TiVN2 in R-3m; r²SCAN; cell volume per atom: 9.3 A^3/atom
half-Heusler SnNiU; GGA-PBE; cell volume per atom: 21.8 A^3/atom [measured: volume = 21.74 Å³/atom (diffraction)]
mercury telluride in No. 223; r²SCAN; cell volume per atom: 44.5 A^3/atom [measured: HgTe (F-43m): volume = 33.85 Å³/atom (diffraction)]
Ta3W2Co3B in P63/mcm; GGA-PBE; cell volume per atom: 13.8 A^3/atom
Cs9Ni8O17 in P1; r²SCAN; cell volume per atom: 22.1 A^3/atom
Li₂Dy₂O₉P₂ in No. 121; r²SCAN; cell volume per atom: 11.6 A^3/atom
tetragonal SnTiO₃ in No. 99; r2SCAN+rVV10; cell volume per atom: 12.9 A^3/atom
Ba3Er4O9 in R32; HSE; cell volume per atom: 16.5 A^3/atom [measured: Ba3Er4O9 (R3): volume = 16.76 Å³/atom (diffraction)]
Bi₆Pd₇La₆ in No. 21; r²SCAN; cell volume per atom: 26.6 A^3/atom
VOBrF in No. 99; r2SCAN+U; cell volume per atom: 19.3 A^3/atom
SnYK in No. 62, non-spin-polarized; GGA-PBE; cell volume per atom: 35.9 A^3/atom
Ni₅Si₃ in No. 55; GGA-PBE; cell volume per atom: 11.1 A^3/atom
USbAs in P4/nmm; r²SCAN; cell volume per atom: 24.9 A^3/atom [measured: volume = 24.32 Å³/atom (diffraction)]
U₃Sb₂As₃ in No. 139; r2SCAN+rVV10; cell volume per atom: 24.9 A^3/atom
NbZrF₈ in No. 65; r²SCAN; cell volume per atom: 13.6 A^3/atom
CsAuTe in Cmcm; HSEsol; cell volume per atom: 41.7 A^3/atom [measured: CsAuTe (Pmma): volume = 39.55 Å³/atom (diffraction)]